Computed values

Compound  Space group  Functional  Result  experiment
LiGaSi  F-43m  hybrid DFT (HSE06)  calculated direct gap Eg^dir 2.14 eV  -
Cs₂TlFeF₆  Fm3̄m  DFT (PBE)  mean atomic volume 20.7 Å³/atom  -
K2NiF4-type K₂ZnF₄  -  hybrid DFT (HSE06)  calculated direct gap Eg^dir 8.13 eV  -
GdPtHg  P6̄2m  DFT (r2SCAN)  bulk elastic modulus 107 GPa  -
Rb₄CdV₅O₁₅Cl  P4  DFT (r2SCAN)  electronic dielectric permittivity εel (r2SCAN meta-GGA) 3.30  -
AgGaCl6  P2/c  r2SCAN+rVV10  calculated direct gap Eg^dir 0.53 eV  -
CuScSe2  P3m1  DFT (r2SCAN)  mean atomic volume 20.9 Å³/atom  -
Gd(OH)₃  Cmc2₁  r2SCAN+rVV10  largest local moment 6.90 Bohr magnetons; magnetisation μ0M 0.00 T; energetic preference for ferromagnetism over the lowest-lying alternative ordering -1 meV per magnetic atom  Gd(OH)3 (P63/m): saturation moment per atom = 0.9986 μB (powder, in a saturating field, 2 K, SQUID magnetisation)
Ni₂FeS₃  R3̄  DFT (r2SCAN)  mean atomic volume 14.4 Å³/atom  -
K₂BeCl₄  Fd3̄m  r2SCAN+rVV10  ρ 2.09 g/cc; E_coh per atom 3.56 eV per atom  -
chalcopyrite InAlAs2  I-42d  HSE06, on r2SCAN+rVV10's cells  rate of change of the HSE06 band gap with pressure 103.9 meV per GPa  -
NaMnTiI₇  Cmc2₁  DFT (PBE)  total magnetic moment per atom 0.00 μB/atom  -
LiAsO₂  P2₁/c  DFT (r2SCAN)  total magnetic moment per atom 0.00 μB/atom  -
Na₂AuSb  Cmcm  hybrid DFT (HSE06)  mean atomic volume 26.1 Å³/atom  volume = 25.62 Å³/atom (diffraction)
Fe₂Se₃  Pmmn  DFT (r2SCAN)  mean atomic volume 25.1 Å³/atom  -
Ba₃Tm₂S₆  R3̄c  hybrid DFT (HSE06)  ρ 5.23 g/cc; energy relative to competing phases -1 meV/atom  -
LiCeMgHg  F4̄3m  DFT (r2SCAN)  ΔEf -0.32 eV per atom  -
AgScTiSe₄  Imma  r2SCAN+rVV10  ΔEf -1.26 eV per atom  -
AgMnFeO₄  P2/m  r2SCAN+U  ΔEf -1.41 eV per atom  -
TlInBr₂  Amm2  hybrid DFT (HSE06)  calculated energy gap 2.05 eV  -
CrNiRh  P2₁/m  DFT (r2SCAN)  mean atomic volume 12.7 Å³/atom  -
K₂SrHfO₄  P2/c  DD-r2SCANH with spin-orbit coupling  lowest direct band-to-band transition energy minus band gap in DD-r2SCANH 0.07 eV  -
ZnCr₂S₄  Imma  DFT (r2SCAN)  mean atomic volume 17.9 Å³/atom  ZnCr2S4 (Fd-3m): volume = 17.72 Å³/atom (diffraction)
GdNi₃Sn₂  P6/mmm  DFT (PBE)  bulk elastic modulus 101 GPa  -
Mn₃NbO₆  P1  DFT (r2SCAN)  largest local moment 4.04 Bohr magnetons; magnetisation μ0M 0.00 T; energetic preference for ferromagnetism over the lowest-lying alternative ordering -58.7 meV per magnetic atom  -
CaGeO₂(OH)₂  P2₁/c  DFT (PBE)  ρ 3.96 g/cc; energy relative to competing phases 129 meV/atom; E_coh per atom 4.54 eV per atom  -
Tl2CrVCl6  C2  DFT (r2SCAN)  ΔEf -1.43 eV per atom  -
Mn₃PbN  Pm3̄m  DFT (r2SCAN)  mean atomic volume 14.7 Å³/atom  -
La₂BiH₃  C2/m  HSE06 with spin-orbit coupling  calculated energy gap 0.62 eV  -
CrTiO3  Ibca  r2SCAN+U+rVV10  largest local moment 2.51 Bohr magnetons; magnetisation μ0M 0.89 T; energetic preference for ferromagnetism over the lowest-lying alternative ordering 9.7 meV per magnetic atom  -
K6S5  P31m  HSEsol  total magnetic moment per atom 0.00 μB/atom  -
LuScCm₂O₆  C2/m  DFT (r2SCAN)  ΔEf -3.63 eV per atom  -